{"compound": "SnPtSe4", "space_group": "P2/m", "system": "In substituting for Sn, 1 in 4", "method": "optB88-vdW", "density of states within about 0.4 eV of the Fermi level [states/eV per atom]": 0.278}
{"compound": "ordered Hf0.75Zr0.25N", "space_group": "Imm2", "method": "DFT (PBE)", "remark": "doubtful: it includes the strain energy of another functional's geometry", "formation energy [eV/atom]": -1.6}
{"compound": "SrCoNiAs2", "space_group": "I-4m2", "system": "(100) surface, 6.0 Å film", "method": "DFT (PBE)", "net magnetic moment [μB/atom]": 0.0}
{"compound": "B1 KCl(110) surface", "system": "film 13.5 angstroms in thickness", "method": "SCAN", "remark": "doubtful: it includes the strain energy of another functional's geometry", "surface energy [J/m2]": 0.3, "experiment": "KCl (Fm-3m): surface energy = 0.11 J/m² (298 K)"}
{"compound": "Sc3In4GaBAl3N12", "space_group": "P3", "method": "PET-OMat-S (machine-learned potential)", "transverse speed of sound in a polycrystal [km/s]": 3.698, "elastic Debye temperature [K]": 524.9}
{"compound": "SiO2", "system": "slab cut parallel to the (100) plane, ~13 Å thick", "method": "HSE06@PBE", "theoretical smallest direct gap [eV]": 6.533}
{"compound": "matlockite (PbFCl)", "space_group": "P4/nmm", "system": "-1.5% biaxial strain in the (001) plane", "method": "PBE0@PBE", "theoretical widest gap near the Fermi level [eV]": 5.175, "theoretical gap between filled and empty levels [eV]": 5.175, "experiment": "unstrained PbFCl (P4/nmm): band gap = 5.2 eV (single crystal, reflection spectroscopy)"}
{"compound": "TaWS4", "space_group": "Cm", "system": "sheet, 1 layer", "method": "PBE+D3(BJ)", "mean distance to the nearest neighbour [Å]": 2.428, "height between the outermost atoms [Å]": 3.153, "lattice constant a [Å]": 3.244, "lattice constant b [Å]": 5.629}